LDA predicts that BaVSe3 [P6_3/mmc] (spin-unpolarized) has a density of states within about 0.2 eV of the Fermi energy of 0.952 states/eV per atom.
PBE+D3(BJ) gives ordered MoSe1.25Te0.75 [Cm] a ρ of 7.493 g cm⁻³, an average nearest-neighbour interatomic distance of 2.575 Å, a unit cell dimension a of 26.98 Å, a cell length b of 3.358 Å, a cell length c of 5.797 Å and a β (conventional cell) of 101.4 degrees.
PET-OMat-S (machine-learned potential) predicts that W3MoO12 [P4mm] (+0.8% biaxial strain in the (001) plane) has an average volume per atom of 14.5 Å^3/atom.
rigid-ion Morse (force field) gives Zr2TiGeO8 [Cm] ((010) plane strained biaxially by -3.6%, remaining dimensions unchanged) (remark: doubtful: it relaxed to a cell whose proportions differ from the given one's by over 8%) an E_strain of 58.95 meV per atom and an average of the two in-plane principal stresses (tension taken as positive) of -22.50 GPa.
SevenNet-0 (machine-learned potential) predicts that ordered CdS0.5Se0.25Te0.25 [Cm] has a formation energy per atom of -0.58 eV atom⁻¹.
PBEsol gives δ-WN [P-6m2] (-1.5% biaxial strain in the (0001) plane) an out-of-plane strain normal to (0001) of 1.274 %.
PET-OMAD-S (machine-learned potential) gives WReO6 [P4/mmm] a K_0 of 240 GPa.
PBE predicts that alpha-cristobalite SiO2 [P41212] has an average volume per atom of 15.4 Å^3/atom. Experiment gives it a volume of 14.11 Å³/atom (10 K, diffraction).
PBEsol+D3(BJ) predicts that InGa5P3As3 [Cm] ((001) plane strained biaxially by -2.25%, remaining dimensions unchanged) has a theoretical lowest direct bandgap of 0.804 eV.
PBEsol predicts that KNaFeF4 [I4mm] (uniaxially strained by +1% along [001]) has a unit cell dimension a of 4.120 Å, a cell length c of 12.22 Å, a ρ of 3.106 g cm⁻³, an average nearest-neighbour interatomic distance of 2.128 Å, a minimum distance from K to its nearest neighbors of 2.447 Å and a maximum distance from K to its first-shell neighbors of 2.929 Å.
PBEsol predicts that ordered Zn0.25Cd0.75S [Cm] (+3% [001] uniaxial strain, lateral dimensions fixed) has an E_strain of 5.480 meV per atom and a uniaxial stress (+ tensile, − compressive) of 2.712 GPa.
MACE-MPA-0 (machine-learned potential) gives LaYAl2O6 [R32] ((0001)-plane biaxial strain: +1%) an average volume per atom of 11.0 Å^3/atom.
PBE predicts that Cs2NaLaF6 [Fm-3m] has an average volume per atom of 20.9 Å^3/atom.
revPBE gives GaTaC2 [P63mc] a hole effective mass (harmonic mean over directions) of 3.528 m₀.
PBE predicts that CaMg9Co2 [P6/mmm] has an average volume per atom of 22.2 Å^3/atom.
PBEsol gives MnCo7 [P4/mmm] (+1.2% biaxial strain in the (001) plane) a unit cell dimension a of 3.510 Å, a cell length c of 6.839 Å, a ρ of 9.215 g cm⁻³, an average nearest-neighbour interatomic distance of 2.448 Å, a minimum distance from Co to its nearest neighbors of 2.446 Å and a maximum distance from Co to its first-shell neighbors of 2.482 Å.
PBEsol gives BaEuHf2O6 [P4/mmm] (same cell size and shape as BaEuTi2O6) a net spin moment of 0.70 μB/atom.
r²SCAN predicts that fcc copper has a density of states within about 0.2 eV of the Fermi energy of 0.283 states/eV per atom, an average band velocity magnitude at E_F of 11.51 10⁵ m/s, a Hill shear modulus of 57.33 GPa, a Hill Young's modulus E_H of 153.8 GPa, a C11 of 200.1 GPa and a C12 of 142.5 GPa. In the lab, it shows a shear modulus of 46 GPa (99.90% pure), a Young's modulus of 130 GPa (fcc), a C11 of 168.4 GPa (cubic, single crystal, 298 K) and a C12 of 121.4 GPa (A1, single crystal, 298 K, adiabatic).
r²SCAN predicts that Hf4Al2CN [P-3m1] ((0001)-plane biaxial strain: -2.4%) has a density of states within about 0.2 eV of the Fermi energy of 0.320 states/eV per atom.
r2SCAN+rVV10 predicts that ZnCr2S4 (zinc thiochromite) [Fd-3m] (same cell size and shape as CdCr2S4) has a net spin moment of 0.86 μB/atom. Experimentally, unstrained ZnCr2S4 (Fd-3m) has a saturation moment per atom of 0.8571 μB (single crystal, in a saturating field, 1.5 K, pulsed-field magnetisation).
SCAN predicts that HfNb2TaSi4 [Pmm2] (remark: doubtful: it includes the strain energy of another functional's geometry) has a formation energy per atom of -0.32 eV atom⁻¹.
PBEsol gives rammelsbergite (nickel diarsenide) a maximum distance from Ni to its first-shell neighbors of 2.370 Å.
r2SCAN+D3(BJ) gives Hf3ZrS5Se3 [Cm] a unit cell dimension a of 24.93 Å, a cell length b of 3.684 Å, a cell length c of 6.377 Å, a ρ of 5.997 g cm⁻³, an average nearest-neighbour interatomic distance of 2.573 Å and a β (conventional cell) of 104.5 degrees.
PBEsol predicts that an isolated sheet of MoS2 (moly disulfide) (+0.8% in-plane biaxial strain) has a VBM depth below vacuum of 5.99 eV.